Formula, Symmetry, System, Functional, Volume [Å³ per atom], measured
C15 HfW₂, #227, -, DFT-LDA, 17, volume = 18.23 Å³/atom (diffraction)
Ti₄AlN₃ MAX phase, -, -, GGA-PBEsol, 11, volume = 11.33 Å³/atom (diffraction)
TiNb₃Co₇Ni, #160, -, GGA-PBEsol, 12, -
Ga₂SiSe, #122, -, DFT-LDA, 23, -
NbAu, #123, ε_biax = +2% in the (001) plane, optB88-vdW, 18, -
InAl₄N₂P₃, #160, ε_biax = -1% in the (0001) plane, optPBE-vdW, 17, -
CrMoC2, P-6m2, -, MACE-MPA-0 (machine-learned potential), 9, -
Pd7Sn3, C2/m, +1% biaxial strain in the (001) plane, HSE03, 17, -
BaAg₂SnSe₄, #121, -, r²SCAN, 28, "BaAg2SnSe4 (I222): volume = 27.81 Å³/atom (298 K, diffraction)"
AlN, #225, +0.75% [001] uniaxial strain, MEAM (force field), 9, unstrained AlN (P63mc): volume = 10.43 Å³/atom (diffraction)
Co₃NiCu₂, #38, -, MACE-MPA-0 (machine-learned potential), 11, -
RaSnCl₆, #148, -, HSE, 28, -
Cu₂CdSiTe₄, #40, -, PET-OMat-S (machine-learned potential), 29, -
Sc2Ag2Cu2InGa, P-4m2, -, PET-MAD-S 1.6 (machine-learned potential), 17, -
C3H6N8, P-1, at 0.5 GPa, rVV10, 8, "C3H6N8 (P-1) at ambient pressure: volume = 8.57 Å³/atom (150 K, diffraction)"
Ge2Sn3C3, Pm, -0.75% uniaxial strain along [100], PET-OMAD-S (machine-learned potential), 18, -